DFT results

With r²SCAN, we obtain for BaFe$_{12}$O$_{19}$ (P6$_3$mc) a V/N of 10.8 Å^3/atom. In the lab, BaFe12O19 (P63/mmc) shows a volume of 10.55 Å³/atom (diffraction).

With r2SCAN+rVV10, we obtain for GeSiTe$_3$ (P$\bar{3}$1m) (spin polarization neglected) a V/N of 29.0 Å^3/atom.

Calculations on SnTcO$_4$ (I4$_1$md) with HSE yield a V/N of 11.5 Å^3/atom.

Calculations on CuCF6 (P21) with r2SCAN+rVV10 yield a V/N of 12.2 Å^3/atom.

Calculations on CdZnSn$_2$Sb$_4$ (I$\bar{4}$m2) with r2SCAN+rVV10 yield a V/N of 26.4 Å^3/atom.

Calculations on Cs$_2$K$_2$LiInSn$_3$ (P1) with r²SCAN yield a V/N of 42.2 Å^3/atom.

Calculations on Mg$_2$MnGa$_2$V$_3$O$_2$(PO$_4$)$_4$(OH)F (Pm) with r2SCAN+U yield a V/N of 12.1 Å^3/atom.

With r2SCAN+U, we obtain for FeRuTcO$_6$ (C2) a V/N of 10.4 Å^3/atom.

Calculations on CdGaBiSe (P63mc) with r2SCAN+rVV10 yield a V/N of 29.9 Å^3/atom.

Calculations on KNaBaMgI$_6$ (Cc) with r²SCAN yield a V/N of 44.5 Å^3/atom.

Calculations on Ti$_2$TaC (Cmmm) with r²SCAN yield a V/N of 14.4 Å^3/atom.

With r²SCAN, we obtain for Ni$_2$NbSi (Pmn2$_1$) a V/N of 12.7 Å^3/atom.

With r²SCAN, we obtain for BiTeS$_4$ (P$\bar{1}$) a V/N of 31.7 Å^3/atom.

Calculations on Hf3PtC2 (P21/m) with r²SCAN yield a V/N of 14.6 Å^3/atom.

With r²SCAN, we obtain for Mn2PtAl (P63/mmc) a V/N of 14.8 Å^3/atom.

With r2SCAN+rVV10, we obtain for La$_2$MgPtSe$_5$ (Pnma) a V/N of 23.5 Å^3/atom.